Calculated properties

formula, symmetry, case, theory, remark, result, experimental value
L10 PdPt, -, "(101) face, 13.5-Å-thick slab", PBEsol, -, surface energy σ 1.79 J/m2, -
W4Ag, Fmmm, "(010) face, 6.7-Å-thick slab", PBE, -, density of states within about 0.2 eV of the Fermi energy 0.940 states/eV per atom, -
InGa2AsSb2, P3m1, "(11-20) face, 4.4-Å-thick slab", PBE, -, surface energy σ 0.29 J/m2, -
WMo2AlN4, Cm, "(010) face, 6.2-Å-thick slab", PBE, -, surface energy σ 1.08 J/m2, -
Cu4In3AlO8, P2/m, -, PBEsol, -, G_Hill 43.54 GPa; E_Hill 118.6 GPa; Poisson's ratio from the Hill-averaged bulk and shear moduli 0.362, -
TaNbW3, I4mm, -, PBE, -, a 3.225 Å; lattice constant c 16.19 Å; crystal density 16.27 g/cm^3; mean distance to the closest neighbouring atom 2.775 Å; separation of the closest pair of atoms 2.747 Å, -
Ta5NbN6, P-62m, "(10-10) face, 4.5-Å-thick slab", r²SCAN, -, mean distance to the closest neighbouring atom 1.999 Å; distance between the top and bottom atomic planes of the slab 3.459 Å; separation of the closest pair of atoms 1.979 Å, -
CrNbS4, Cm, "two-dimensional (2D) nanosheet, 1-layer-thick film", PBE+D3(BJ), -, mean distance to the closest neighbouring atom 2.344 Å; thickness between the outermost atoms 3.151 Å; a 3.184 Å; unit-cell parameter b 5.497 Å, -
BiSbSeTe2, -, "Sn-on-Sb substitution (Sn_Sb) in a sheet, site fraction 1/4", PW91, doubtful, total magnetic moment per cell 0.318 μB; max. atomic spin moment ms 0.047 μB, -
TaWN2, Imm2, "(100) face, 7.2-Å-thick slab", optB88-vdW, -, density of states within about 0.2 eV of the Fermi energy 0.455 states/eV per atom, -
MoSiC2, P6_3mc, "P-on-C substitution (P_C) (3-fold site), 6.25% P substitution", PBEsol, -, a 3.114 Å; lattice constant c 11.26 Å; mean dopant–neighbour distance over the 3 closest atoms 2.168 Å; volume change per atom 2.839 %, -
SnPbGe2, Pmn2_1, "(100) face, 6.6-Å-thick slab", PBEsol, -, mean distance to the closest neighbouring atom 2.710 Å; distance between the top and bottom atomic planes of the slab 5.192 Å; separation of the closest pair of atoms 2.677 Å, -
TaNbSe2Te2, P-6m2, -, PBE+D3(BJ), -, a 3.511 Å; lattice constant c 13.10 Å, -
ScCrC2, P6_3/mmc, "(11-20) face, 8.1-Å-thick slab", MACE-MPA-0 (machine-learned potential), -, surface energy σ 2.42 J/m2, -
KNdO2, R-3m, "(11-20) face, 5.4-Å-thick slab", PBE, -, max. atomic spin moment ms 2.851 μB, -
Bi2O2Se, I4/mmm, "(101) face, 3.7-Å-thick slab", optB88-vdW, -, electron affinity (EA) 3.52 eV, -
NbWIr2O8, Cmmm, "neutral missing Ir atom (V_Ir), pure-element reservoirs, 24-atom supercell", r²SCAN, doubtful: it includes the strain energy of another functional's geometry, ΔEf 0.04 eV, -
AgCrTiS4, Imma, -, PBEsol, -, calculated energy band gap 0.00 eV, -
rhombohedral CrCl3, -, "two-dimensional (2D) nanosheet, 2-layer slab", LDA, -, electron affinity (EA) 5.16 eV, -
Au3Bi3In2Sn, P3m1, -, revTPSS, -, density of states within about 0.4 eV of the Fermi energy 0.427 states/eV per atom, -
SiSn, Imm2, "(100) face, slab thickness 6.3 Å, H-passivated", revPBE+D3(BJ), -, electron affinity (EA) 3.06 eV, -
LaBiPb2, P4/mmm, -, r²SCAN, doubtful: the cell and its end members may not have kept one structure, mixing energy relative to LaPb3 and LaBi3 in the Pm-3m structure 5.778 meV atom⁻¹, -
PtTe2, P-3m1, "(10-10) face, 10.5-Å-thick slab", PBE, -, electron work function 4.87 eV, "PtTe2 (1T, P-3m1): work function = 4.65 eV (single crystal, (001) face, ultraviolet photoelectron spectroscopy)"
SrAg4Sb2, R-3m, -, r²SCAN, -, density of states within about 0.4 eV of the Fermi energy 0.134 states/eV per atom, -